Calculated properties

compound  space group  case  functional  remark  highest Γ-point phonon frequency [cm-1]  experiment
PbCdSe2  I4/mcm  -  MACE-MPA-0 (machine-learned potential)  without LO-TO splitting  161  -
RuCoNi2Si8  P4mm  -  PET-OMat-S (machine-learned potential)  without LO-TO splitting  375  -
NaSb  P4/mmm  -  optB88-vdW  without LO-TO splitting  179  -
InPS4  I-4  +3% uniaxial strain along [100], other dimensions held  PBE  without LO-TO splitting  525  -
C2In2LiTl  P-6m2  -  PET-MAD-S 1.6 (machine-learned potential)  without LO-TO splitting  1454  -
Ge3Si5  Pmm2  +4.5% biaxial strain in the (001) plane, other dimensions held  GFN1-xTB (tight binding)  without LO-TO splitting  345  -
LiMgPt4  P-6  -  PBE  without LO-TO splitting  428  -
orthorhombic perovskite lanthanum scandate  -  +3% uniaxial strain along [100]  r2SCAN  without LO-TO splitting  654  -
Bi2GeSe2Te2  Imm2  -  PET-MAD-S 1.6 (machine-learned potential)  without LO-TO splitting  215  -
sphalerite zinc selenide  -  -1.5% biaxial strain in the (001) plane  MACE-MPA-0 (machine-learned potential)  without LO-TO splitting  198  unstrained ZnSe (zinc blende, F-43m): highest zone-centre phonon 205 cm⁻¹ (powder, 300 K, Raman scattering)
CoTi  Pm-3m  -4.5% biaxial strain in the (001) plane  MEAM (force field)  without LO-TO splitting  305  -
niobium oxide diiodide  C2  -  PBE+D3(BJ)  without LO-TO splitting  416  highest zone-centre phonon 612 cm⁻¹ (Raman)
ClCr2P  P-4m2  -  SevenNet-0 (machine-learned potential)  without LO-TO splitting  395  -
VW  Cmmm  -  PBEsol  without LO-TO splitting  280  -
cubic RbCdF3  Pm-3m  -  PBEsol  without LO-TO splitting  418  -
Be3La2P4  P-6m2  -  PET-OMAD-S (machine-learned potential)  without LO-TO splitting  703  -
germanium-II  -  -  GFN1-xTB (tight binding)  without LO-TO splitting  75  Ge (diamond, Fd-3m): highest zone-centre phonon 300.6 cm⁻¹ (Raman)
tin monoxide  -  two-dimensional crystal, -2% biaxial strain in its plane  SevenNet-l3i5 (machine-learned potential)  without LO-TO splitting  424  -
Ba4Ta2O9  P63/m  -  PBEsol  without LO-TO splitting  789  -
AlCNbTi  P-6m2  +2% uniaxial strain along [0001]  PBEsol  without LO-TO splitting  658  -
low cristobalite (silica)  -  -  non-SCC DFTB (tight binding)  without LO-TO splitting  1179  highest zone-centre phonon 1196 cm⁻¹ (powder, infrared spectroscopy)
tin diselenide  -  two-dimensional crystal  PBEsol  without LO-TO splitting  258  -
PdPtV6  P4/mmm  -  MACE-MPA-0 (machine-learned potential)  without LO-TO splitting  246  -
SnGeTe2  P4/mmm  +2% biaxial strain in the (100) plane, other dimensions held  PET-OMat-S (machine-learned potential)  without LO-TO splitting  69  -